Computed values

With HSE06, we obtain for rhombohedral LuZrN₂ (R3̄m, No. 166) (remark: doubtful: it includes the strain energy of another functional's geometry) a formation energy of -1.88 eV per atom.
Calculations on orthorhombic WMoRu₃Ir₃ (Amm2, No. 38) with HSE06 yield a formation energy of -0.34 eV per atom.
With PBEsol, we obtain for Sr3Al2O6 (I4/mmm) a bulk modulus of 131 GPa.
With MACE-MPA-0 (machine-learned potential), we obtain for hexagonal InFeO3 (P63/mmc) (at 3 GPa) (remark: not the ground state; without LO-TO splitting) a highest zone-center phonon frequency of 542 cm⁻¹.
Calculations on orthorhombic NaCaClBr₂ (Cmcm, No. 63) with HSE06 yield a hole mass (harmonic mean over directions) of 1.417 m_e, a shear modulus (Hill average) of 6.12 GPa, a Young's modulus (Hill average) of 16.59 GPa, a highest zone-centre vibration of the computed cell of 231.0 cm⁻¹, a Poisson's ratio (Hill average) of 0.356 and a longitudinal speed of sound in a polycrystal of 3.014 km/s.
Calculations on orthorhombic ordered In₀.₄Al₀.₆As₀.₄Sb₀.₆ (Imm2, No. 44) with HSE06 yield a calculated band gap of 1.22 eV.
With r²SCAN, we obtain for KCO2H (Cmcm) a volume of 13.7 Å³ per atom.
With rev-vdW-DF2, we obtain for rhombohedral InTe (R3̄m, No. 166) ((0001)-plane biaxial strain: -2.4%) a volume of 35.2 Å³ per atom. In experiments on unstrained InTe (Fm-3m), the volume is 29.22 Å³/atom (diffraction).
With r²SCAN, we obtain for trigonal Na₂LaAgI₆ (P3̄m1, No. 164) a formation energy of -1.37 eV per atom.
With HSE12s+SOC, we obtain for CaLiZrIn (F-43m) (remark: without LO-TO splitting) a highest zone-center phonon frequency of 304 cm⁻¹.
Calculations on orthorhombic TiNi₅ (Cmmm, No. 65) (ε_[001] = -3%, uniaxial) with MEAM (force field) yield a lowest optical phonon at the zone centre (negative if imaginary) of 124.8 cm⁻¹.
Calculations on cubic MgHfRhGa (F4̄3m, No. 216) with HSE06 yield a density of states within about 0.2 eV of the Fermi level of 0.409 states/eV per atom, a mean Fermi velocity of 5.750 10⁵ m/s, a shear modulus (Hill average) of 42.39 GPa, a Young's modulus (Hill average) of 114.5 GPa, an elastic constant C11 of 155.6 GPa and an elastic constant C12 of 113.8 GPa.
With LDA, we obtain for IrNi4Zn5 (P4/mmm) (remark: doubtful: it includes the strain energy of another functional's geometry) a formation energy of -0.24 eV per atom.
Calculations on Zn4As2IBr (I-4) with DD-r2SCANH yield a calculated smallest direct gap of 2.577 eV.
Calculations on WMo2 (Cmme) (on the lattice of NbMo2) with HSE06 yield a calculated band gap of 0.00 eV.
Calculations on NbMo7 (I4/mmm) with PBEsol yield a resistivity at 300 K of 5.3 μΩ cm.
With HSE06, we obtain for Rb6Te2SeS (P3) a lowest optical phonon at the zone centre (negative if imaginary) of 49.32 cm⁻¹.
Calculations on cubic In₃NbS₄ (I4̄3m, No. 217) with PBEsol yield a mean electron effective mass of 0.63 electron masses.
With r2SCAN+D4, we obtain for tetragonal NaAg₄Cl₅ (I4/mmm, No. 139) a volume of 21.1 Å³ per atom.
Calculations on tetragonal RuRh₃Pt₄ (P4/mmm, No. 123) (in the unit cell of RuRh₃Al₄) with HSE12 yield a density of states within about 0.2 eV of the Fermi level of 0.586 states/eV per atom.
Calculations on rhombohedral Mg₂Co₃Ga (R3̄m, No. 166) ((0001)-plane biaxial strain: -2%) with SevenNet-l3i5 (machine-learned potential) yield a volume of 13.7 Å³ per atom.
With PBEsol, we obtain for orthorhombic TiHfNi (Fmmm, No. 69) a bulk modulus of 146 GPa.
With PBEsol, we obtain for CsBiS2 (R3m) an elastic Debye temperature of 205.2 K.
Calculations on tetragonal Ca₄AsSbO (I4mm, No. 107) ((100)-plane biaxial strain: -0.8%) with HSE12s yield a calculated smallest direct gap of 1.984 eV.
With r2SCAN+rVV10, we obtain for cubic CuAlSn (F4̄3m, No. 216) a density of states within about 0.2 eV of the Fermi level of 0.274 states/eV per atom, a mean Fermi velocity of 10.67 10⁵ m/s, a Drude plasma energy (mean over directions) of 6.791 eV and a resistivity times mean free path, ρλ (mean over directions) of 12.13 10⁻¹⁶ Ω m².
Calculations on tetragonal TiPt₂ (I4/mmm, No. 139) with BLYP yield a density of states within about 0.2 eV of the Fermi level of 0.707 states/eV per atom and a mean Fermi velocity of 2.976 10⁵ m/s.
Calculations on La6N4SeS (C2/m) with LDA yield a volume of 20.3 Å³ per atom.
With PET-OMat-S (machine-learned potential), we obtain for tetragonal Ta₂NbMo₃ (P4/mmm, No. 123) a volume of 16.9 Å³ per atom.
Calculations on monoclinic SrRuO₄F (C2/m, No. 12) (in the unit cell of CaRuO₄F) with PBEsol+DMFT yield a largest lasting moment of a d shell in the paramagnet of 0.579 μB, a largest instantaneous moment of a d shell of 1.726 μB and a mass enhancement of the quasiparticles of 1.427.
Calculations on Cu2AgAu (P2/m) (on the lattice of Pd2AgAu) with EAM (force field) yield a lowest optical phonon at the zone centre (negative if imaginary) of 49.62 cm⁻¹.
With N12, we obtain for monoclinic Zn₂Al (C2/m, No. 12) a formation energy of 0.03 eV per atom.
Calculations on tetragonal ordered InAs₀.₂Sb₀.₈ (I4̄, No. 82) with HSE12 yield a calculated smallest direct gap of 0.452 eV.